Calculated properties

- V12RhGe3 [Pmmm]: r2SCAN shear modulus 91 GPa, Young's modulus 238 GPa
- ZrNi4In [F-43m], (100) surface: RPBE adsorption energy of whole NH3 in RPBE -0.89 eV
- Mg3In2Ge3 [Pnma]: PBEsol energy of formation 0.0 eV per atom
- Rh3Te2 [Cmcm]: r2SCAN+rVV10 volume 18 Å³ per atom [lab value: volume = 17.70 Å³/atom (diffraction)]
- KLaSiSe4 [P21]: HSE06 calculated least direct gap 3.13 eV, calculated band gap with spin-orbit coupling 2.93 eV
- orthorhombic LaInO3 [Pnma]: G0W0 from r2SCAN, before the exciton calculated band gap by G0W0, before the exciton 4.70 eV
- La3BCCl3 [P21/m]: r2SCAN density 5.15 g/cm³, energy above competing phases 2 meV/atom, cohesive energy 5.40 eV/atom, states at Fermi level 0.26 per eV per atom
- Rb2ZnGeTe4 [I-42m]: r2SCAN bulk modulus 19 GPa
- Zr5C4 [I4/m]: PBEsol volume 14 Å³ per atom
- YIn(PO4)2 [I-4m2]: G0W0 from r2SCAN calculated band gap by G0W0 6.51 eV
- CdIn16Ge7Te32 [I-4]: HSEsol calculated band gap 1.0 eV
- monoclinic LaNbO4: r2SCAN energy of formation -3.4 eV per atom